scandium(III) fluoride (P-3m1) | PET-OMat-S+D3(BJ) (machine-learned potential) | cell volume per atom 12.2 Å³ per atom; vs experimental value: ScF3 (Pm-3m): volume = 16.15 Å³/atom (300 K, diffraction)
Pd2Au2In3Sn (Amm2), uniaxial [001] strain of +2.4% | PBEsol (remark: doubtful) | strain energy 2.758 meV per atom
tetragonal lead(II) titanate | PET-OMat-S (machine-learned potential) | cell volume per atom 14.0 Å³ per atom; vs experimental value: volume = 12.67 Å³/atom (158 K, diffraction)
YGaTl (P-62m) | LDA | calculated Eg 0.00 eV
Mg3Sc (Pm-3m) | r2SCAN+rVV10 | C44 48.85 GPa | νH 0.354
MnSSe (P2/m) | vdW-DF-C09 | magnetization M 0.91 μB/atom
MgCdCu2O4 (Pm), 62% unlike-species pairs, Pm ordering | PBEsol (remark: doubtful) | near-Fermi-level density of states (DOS, window half-width ≈ 0.4 eV) 0.562 states/eV per atom | spin polarization near the Fermi level -29.58 %
lithium hexafluoroarsenate(V) (R-3), uniaxial [11-20] strain of -2% | PBEsol | static k value 5.6
HfSn2GeO8 (Imm2) | PBE | effective mass of electrons 0.25 m₀
lead metastannate (P4mm) | PBEsol (remark: doubtful) | lattice parameter c 4.133 Å
beryllium telluride (F-43m) | RPBE | calculated Eg 3.05 eV; vs experimental value: band gap = 2.8 eV (zinc blende, 300 K, indirect, optical reflection)
CaMgGeSe3 (P-6) | r2SCAN (remark: without LO-TO splitting) | highest phonon wavenumber at q = 0 (without LO–TO splitting) 214 cm⁻¹
ZnSe (P4/nmm), -1.5% biaxial strain in the (001) plane | r2SCAN+D3(BJ) | calculated min. direct gap 2.340 eV; vs experimental value: unstrained ZnSe (zincblende, F-43m): band gap = 2.82 eV (direct)
TiNbO4 (P-4m2), at 1.5 GPa | PW91 | near-Fermi-level density of states (DOS, window half-width ≈ 0.2 eV) 0.693 states/eV per atom | spin polarization near the Fermi level 86.56 % | largest local magnetic moment (spin contribution) 0.466 μB
In2Al4NP5 (Cm), uniaxial [100] strain of +1.5% | r2SCAN | calculated Eg 0.23 eV
disodium peroxide (Pm-3m) | PBE | near-Fermi-level density of states (DOS, window half-width ≈ 0.4 eV) 1.169 states/eV per atom | relative total energy (P-62m phase taken as zero) 460.7 meV per atom
marcasite-type RuSb2 (Pnnm), +1.2% biaxial strain in the (001) plane | PBE | a-axis length 6.090 Å | unit-cell parameter b 6.824 Å | lattice parameter c 3.205 Å | D_calc 8.592 g cm⁻³ | avg. NN distance rNN 2.679 Å | distance from ruthenium to the closest atom in its first coordination shell 2.679 Å; vs experimental value: RuSb2 (Pnnm): a = 5.951, b = 6.674, c = 3.179 Å (X-ray diffraction, on the paper's own axes); unstrained RuSb2 (loellingite, Pnnm): density = 9.063 g/cm³ (298 K)
tungsten(VI) sulfide (Pm-3m), -2.4% (111) biaxial strain | PBEsol | calculated Eg 0.00 eV
CoNi2Cu3 (Pmmm), under uniaxial strain of -3% in the [010] direction, other dimensions fixed | PBE | near-Fermi-level density of states (DOS, window half-width ≈ 0.2 eV) 0.789 states/eV per atom | spin polarization near the Fermi level -55.56 % | largest local magnetic moment (spin contribution) 1.708 μB | uniaxial normal stress (compression negative) -7.146 GPa
WSeTe, atomically thin sheet, uniaxially strained by -0.5% along a shortest lattice vector | Stillinger-Weber (force field) | strain energy 0.266 meV per atom | in-plane uniaxial stress (+ tensile, − compressive) -0.511 N/m
Cd2Hg3ZnTe6 (P3m1), P3m1 order with 30% unlike pairs | LDA (remark: doubtful: it includes the strain energy of another functional's geometry) | formation energy -0.17 eV per atom
HfNbSiGe (Pmm2) | PET-OMAD-S (machine-learned potential) | modulus of rigidity (Hill average) 37.95 GPa | polycrystalline Young's modulus (Hill) 104.1 GPa | νH 0.371 | longitudinal sound speed in the polycrystalline material 4.513 km/s | transverse sound velocity vt of the polycrystalline aggregate 2.041 km/s | Debye temperature from elastic constants 266.7 K
Mo2VReS8 (Pmm2) | PBE+D3(BJ) | cell volume per atom 16.6 Å³ per atom
MnFeCo2 (P2/m), under uniaxial strain of +3% in the [100] direction, other dimensions fixed | PBE | magnetization M 2.21 μB/atom